Simulation summary

compound, space group, experiment, functional, lowest Γ-point optical phonon frequency from a machine-learned potential (negative if imaginary) [cm^-1], highest Γ-point phonon frequency without LO-TO splitting (machine-learning potential) [cm^-1], minimum phonon frequency over cell-doubling q-points with a machine-learned interatomic potential (negative values denote imaginary frequencies) [cm^-1], "wavenumber of the largest imaginary mode from a machine-learned force field (written as negative, 0 if absent) [cm^-1]", highest phonon frequency from a machine-learned interatomic potential [cm^-1], first moment of the normalised phonon DOS from a machine-learned potential [cm^-1]
tetragonal MnO, #136, "MnO (Fm-3m): highest zone-centre phonon 267 cm⁻¹ (295 K, infrared reflectivity)", "PET-OMat, harmonic (on a structure that the potential relaxed and DFT didn't)", 50, 501, 66, 0, 546, 284